Calculated properties

Task: estimate the PET-OMat-S (machine-learned potential) result for AgCoZr₄ (P4/mmm, No. 123).
Answer: bulk modulus B0 101 GPa

Q: What does HSE06+D3(BJ) give for the point defect Nb(Ta) in S₂TaTe₂Zr (P3m1, No. 156) (1/4 substitution)?
A: The ΔE_sub is -0.16 eV.

Q: What does PBEsol give for NaAg2AsO4 (I-42m)?
A: The wavenumber of the lowest-lying optical phonon at the Brillouin zone centre (negative if imaginary) is 24.36 cm-1.

Task: estimate the r2SCAN result for C₂GeSZr₄(11-20) (P-6m2, No. 187) (6.7-Å-thick slab).
Answer: surface formation energy 2.15 J m⁻²

Q: What does PBEsol give for Ta substituting for Sr in SrRh2B2 (Fddd) (1 in 8)?
A: The ΔE_sub is 3.90 eV.

Task: estimate the r2SCAN result for CaGeSr(110) (F-43m, No. 216) (13.0-Å-thick slab).
Answer: E_vac − E_VBM 3.17 eV

Q: What does rev-vdW-DF2 give for Ga₃InSb₄Se₄Te₈ (Pm, No. 6)?
A: The formation energy is -0.20 eV atom⁻¹.

Q: What does HSE06 give for the (11-20) surface of Co2Ag3Cu (P3m1) (6.7 Å film)?
A: The total magnetic moment per atom is 0.68 μ_B/atom.

Task: estimate the MS-PBEl result for the point defect I(Se) (next to 2 Bi and 1 Sb) in BiSbSe₂Te (P-1, No. 2) (1/12 substitution) (remark: doubtful: it includes the strain energy of another functional's geometry).
Answer: ΔE_sub 0.44 eV

Task: estimate the optB86b-vdW result for MoSi₂W(110) (P4mm, No. 99) (8.9-Å-thick slab).
Answer: density of states N(E) averaged over approximately EF ± 0.2 eV 0.486 states/eV per atom

Q: What does GAM give for the (110) surface of MgZrZn2 (Fm-3m) (16.1 Å film)?
A: The vacuum work function is 4.13 eV.

Q: What does PET-MAD-S 1.6 (machine-learned potential) give for the point defect V(Sb)⁰ (site 1 of 2) in Sb₃Sc₄Te (Cmmm, No. 65) (relative to the pure elements, supercell of 32 atoms)?
A: The ΔEf is 3.53 eV.

Q: What does r2SCAN give for the point defect Mg(In) in Ag₆AlIn (R-3, No. 148) (1/4 substitution)?
A: The density of states N(E) averaged over approximately EF ± 0.4 eV is 0.273 states/eV per atom.

Task: estimate the SevenNet-0+D3(BJ) (machine-learned potential) result for the point defect Fe(B) in boron nitride (F-43m, No. 216) (1/27 substitution).
Answer: ΔE_sub 7.58 eV

Q: What does PET-OMat-S (machine-learned potential) give for the point defect Pd(Ti) in titanium disulphide (I4₁/amd, No. 141) (1/8 substitution)?
A: The ΔE_sub is 3.71 eV.

Task: estimate the HSE06 result for Fe₃Ni₅Pt₂ (P4/mmm, No. 123).
Answer: density of states N(E) averaged over approximately EF ± 0.4 eV 0.427 states/eV per atom, spin polarisation near the Fermi level -45.04 % and maximum atom-resolved spin moment 3.383 μ_B

Q: What does vdW-DF3-opt2 give for NiPdSnZr(110) (F-43m, No. 216) (4.5-Å-thick slab)?
A: The density of states N(E) averaged over approximately EF ± 0.2 eV is 0.870 states/eV per atom.

Task: estimate the r2SCAN result for C₃Ta₂Zr(001) (I4/mmm, No. 139) (6.8-Å-thick slab).
Answer: surface formation energy 1.76 J m⁻²

Q: What does PBEsol give for a neutral Pt-on-Mo antisite in MoPt7 (I4/mmm) (40-atom cell, Pt-rich)?
A: The ΔEf is -0.73 eV.

Q: What does r2SCAN+D3(BJ) give for CaCuGe₃Pd₂Sr (P1, No. 1)?
A: The density of states N(E) averaged over approximately EF ± 0.4 eV is 0.507 states/eV per atom.

Task: estimate the HSE06 result for orthorhombic CaTiO3 (Pnma).
Answer: theoretical largest Eg near the Fermi energy 3.941 eV and theoretical ε(lowest unoccupied) − ε(highest occupied) 3.941 eV
In experiments on CaTiO3 (Pnma), the band gap is 3.62 eV (orthorhombic perovskite, powder, 300 K, UV-vis diffuse reflectance).

Q: What does TM give for the point defect Rh(Ag) in α′-Ag₃In (1/24 substitution) (remark: doubtful: the average over energy may be far from the value at the Fermi level itself, and can even change the other way)?
A: The density of states N(E) averaged over approximately EF ± 0.4 eV is 0.346 states/eV per atom.

Task: estimate the PET-OMAD-S (machine-learned potential) result for the point defect Na(Rb) in alpha-rubidium azide (1/8 substitution).
Answer: ΔE_sub 0.61 eV

Q: What does HSE06 give for Ca₄O₆Ru (R-3c, No. 167)?
A: The theoretical band-gap energy is 1.49 eV.

Task: estimate the r2SCAN result for Ga₂NiPtSr (Cmme, No. 67).
Answer: a-axis lattice constant 6.122 Å, unit-cell parameter b 6.126 Å and unit-cell edge length c 10.00 Å

Q: What does MACE-MPA-0 (machine-learned potential) give for PbYb(110) (P4/mmm, No. 123) (5.0-Å-thick slab)?
A: The surface formation energy is 0.54 J m⁻².

Task: estimate the MS0 result for Y8FeGa2 (C2/m) (remark: doubtful: it includes the strain energy of another functional's geometry).
Answer: formation energy -0.21 eV atom⁻¹

Q: What does r2SCAN+D3(BJ) give for the point defect Cu(Zn) in Mg₂O₄SnZn (Pmm2, No. 25) (1/4 substitution)?
A: The a-axis lattice constant is 4.201 Å, the unit-cell parameter b is 6.785 Å, the unit-cell edge length c is 3.266 Å, the avg. dopant–NN distance (6 neighbors) is 2.132 Å and the volumetric strain based on volume per atom is -0.605 %.

Q: What does r2SCAN give for the point defect Sc(Ru)⁰ in K₂O₆RuSc (Fm-3m, No. 225) (40-atom supercell)?
A: The density of states N(E) averaged over approximately EF ± 0.4 eV is 0.507 states/eV per atom.

Task: estimate the HSE06 result for AgGe₂Sr₂ (C2/m, No. 12).
Answer: density of states N(E) averaged over approximately EF ± 0.2 eV 0.336 states/eV per atom

Q: What does PBEsol give for MnCoGe (P63/mmc)?
A: The total magnetic moment per atom is 0.94 μ_B/atom.
Experiment gives it a net moment of 0.927 μB/atom.

Q: What does PBEsol give for Cu₂Si₂Zr (I4/mmm, No. 139)?
A: The mean atomic volume is 14.0 Å^3/atom.